According to PBE0, a neutral Va(P) center in Rb2AsP2 [Fmmm, #69] (simulation box of 30 atoms) has a calculated largest energy gap near the Fermi level of 1.268 eV, a calculated energy gap between occupied and unoccupied states of 1.268 eV, a net spin magnetic moment per cell of 1 μB and a maximum local spin moment of 0.166 μB.
At the hybrid DFT (HSE06) level, a P(Se) center (next to 1 Mn and 2 Pt) in a sheet of MnPt2Se6 (1 out of 18) shows a calculated largest energy gap near the Fermi level of 0.799 eV, a calculated energy gap between occupied and unoccupied states of 0.799 eV, a net spin magnetic moment per cell of 10 μB and a maximum local spin moment of 3.787 μB.
At the hybrid DFT (HSE06) level, Pb3SnS2Se2 [Cmmm, #65] shows a calculated largest energy gap near the Fermi level of 0.219 eV and a calculated energy gap between occupied and unoccupied states of 0.219 eV.
According to DFT (PBEsol), P substituting for N in a sheet of HfNAt (1 in 8) has a calculated largest energy gap near the Fermi level of 0.837 eV and a calculated energy gap between occupied and unoccupied states of 0.837 eV.
According to mBEEF, Ga13Si2Al5B5As25 [Cm, #8] (middle pair) has a calculated largest energy gap near the Fermi level of 1.102 eV and a calculated energy gap between occupied and unoccupied states of 0.000 eV.
At the SOGGA level, a Ti(Sc) center (site 3 of 3) in ordered Sc0.5In0.5N [P1, #1] (1 out of 6) shows a calculated largest energy gap near the Fermi level of 1.700 eV and a calculated energy gap between occupied and unoccupied states of 0.000 eV.
At the hybrid DFT (HSE06) level, a Cd(Hg) center (site 2 of 4) in BeHg2Te3 [P1, #1] (1 out of 8) shows a calculated largest energy gap near the Fermi level of 0.925 eV and a calculated energy gap between occupied and unoccupied states of 0.925 eV.
According to DFT (PBEsol), a Cl(Se) center (site 1 of 2) in SrCa5Se6 [C2/m, #12] (1 out of 18) has a calculated largest energy gap near the Fermi level of 1.961 eV and a calculated energy gap between occupied and unoccupied states of 0.000 eV.
At the hybrid DFT (HSE06) level, a Sn(In) center in TlCu2InCl6 [R-3, #148] (1 out of 4) shows a calculated largest energy gap near the Fermi level of 1.797 eV and a calculated energy gap between occupied and unoccupied states of 0.000 eV.
At the DFT (PBEsol) level, As substituting for Bi in Na2InBiI6 [R3] (1 in 4) shows a calculated largest energy gap near the Fermi level of 1.087 eV and a calculated energy gap between occupied and unoccupied states of 1.087 eV.
At the DD-PBE0 level, a Sn(Ge) center in Sr3GeO5 [I4/mcm, #140] (1 out of 4) shows a calculated largest energy gap near the Fermi level of 4.733 eV and a calculated energy gap between occupied and unoccupied states of 4.733 eV.
According to r2SCAN0, tellurium-site gold in β-TeO3 (12.5% Au) has a calculated largest energy gap near the Fermi level of 2.456 eV, a calculated energy gap between occupied and unoccupied states of 0.924 eV, a net spin magnetic moment per cell of 1 μB and a maximum local spin moment of 0.171 μB. In the lab, undoped TeO3 (VF3-type rhombohedral (phase I, beta-TeO3), R-3c) shows a band gap of 3.25 eV (powder).
According to hybrid DFT (HSE06), SnGe7SeTe7 [P1, #1] has a calculated largest energy gap near the Fermi level of 0.296 eV and a calculated energy gap between occupied and unoccupied states of 0.296 eV.
According to CAM-B3LYP+SOC, Cd3Hg3S4Te2 [P3m1, #156] has a calculated largest energy gap near the Fermi level of 2.098 eV and a calculated energy gap between occupied and unoccupied states of 2.098 eV.
According to M08-SO, a neutral Zn-on-Cd antisite in MgCdZn2O4 [I-42m] (32-atom cell) has a calculated largest energy gap near the Fermi level of 4.888 eV and a calculated energy gap between occupied and unoccupied states of 4.888 eV.
According to hybrid DFT (HSE06), a Si(Ga) center (site 1 of 2) in InGa2As3 [C2221, #20] (1 out of 8) has a calculated largest energy gap near the Fermi level of 0.654 eV and a calculated energy gap between occupied and unoccupied states of 0.000 eV.
At the SOGGA11-X level, a neutral Se(Mg) center in MgCdZnSe3 [Cm, #8] (simulation box of 36 atoms) shows a calculated largest energy gap near the Fermi level of 4.049 eV and a calculated energy gap between occupied and unoccupied states of 4.049 eV.
At the hybrid DFT (HSE06) level, RaSr3S4 [Cmmm, #65] shows a calculated largest energy gap near the Fermi level of 3.325 eV and a calculated energy gap between occupied and unoccupied states of 3.325 eV.
At the revPBE0 level, YLuO3 [Cm, #8] shows a calculated largest energy gap near the Fermi level of 6.491 eV and a calculated energy gap between occupied and unoccupied states of 6.491 eV.
According to hybrid DFT (HSE06), Ba2Ca2SbBiS [I4mm] has a calculated largest energy gap near the Fermi level of 1.062 eV and a calculated energy gap between occupied and unoccupied states of 1.062 eV.
At the r2SCANh level, a Si(Bi) center (site 2 of 3) in nevskite (bismuth monoselenide) (with 5.56% silicon) shows a calculated largest energy gap near the Fermi level of 0.274 eV and a calculated energy gap between occupied and unoccupied states of 0.000 eV.
At the r2SCAN+rVV10 level, Sn3PtS4Se4 [P1, #1] shows a calculated largest energy gap near the Fermi level of 0.804 eV and a calculated energy gap between occupied and unoccupied states of 0.804 eV.
According to hybrid DFT (HSE06), a neutral Va(I) center (next to 2 Mg) in Cs2MgI4 [I4/mmm, #139] (simulation box of 35 atoms) has a calculated largest energy gap near the Fermi level of 3.449 eV and a calculated energy gap between occupied and unoccupied states of 0.000 eV.
At the TASK level, an Ir(In) center in delafossite silver indium oxide [R-3m, #166] (1 out of 7) shows a calculated largest energy gap near the Fermi level of 0.815 eV and a calculated energy gap between occupied and unoccupied states of 0.532 eV. Experimentally, undoped AgInO2 (3-layer polytype, R-3m) has a band gap of 2.1 eV (powder, diffuse reflectance).
At the hybrid DFT (HSE06) level, H substituting for O (next to 4 Ca) in Ca2Ta2O7 [Fd-3m] (1 in 28) shows a calculated largest energy gap near the Fermi level of 4.283 eV and a calculated energy gap between occupied and unoccupied states of 0.000 eV.
According to hybrid DFT (HSE06), Sn substituting for Sb in KLi2Sb [R3m] (1 in 8) has a calculated largest energy gap near the Fermi level of 0.497 eV and a calculated energy gap between occupied and unoccupied states of 0.000 eV.
At the hybrid DFT (HSE06) level, Ba3Tm2O5Cl2 [I4/mmm, #139] (remark: doubtful) shows a calculated largest energy gap near the Fermi level of 5.079 eV.
According to hybrid DFT (HSE06), a Se(Ag) center (5-fold site) in Ag6SiSO8 [I41/amd, #141] (1 out of 12) (remark: doubtful) has a calculated largest energy gap near the Fermi level of 1.070 eV.
According to DFT (r2SCAN), a Cr(Zn) center in 2H-zinc(II) sulfide (with 5.56% chromium) has a calculated largest energy gap near the Fermi level of 1.371 eV and a calculated energy gap between occupied and unoccupied states of 0.000 eV. Experimentally, undoped ZnS (2H, P63mc) has a band gap of 3.91 eV (2 K, gap at Gamma).
According to hybrid DFT (HSE06), a Sn(In) center in InAl3B2P6 [P1, #1] (1 out of 4) has a calculated largest energy gap near the Fermi level of 1.212 eV and a calculated energy gap between occupied and unoccupied states of 0.000 eV.
At the DFT (LDA) level, InGaSeTe [P3m1] shows a calculated largest energy gap near the Fermi level of 0.201 eV and a calculated energy gap between occupied and unoccupied states of 0.201 eV.
At the PBEsol+D3 level, theta-aluminium oxide shows a calculated largest energy gap near the Fermi level of 4.494 eV and a calculated energy gap between occupied and unoccupied states of 4.494 eV. When Al2O3 (C2/m) is measured, the band gap is 7.4 eV (θ).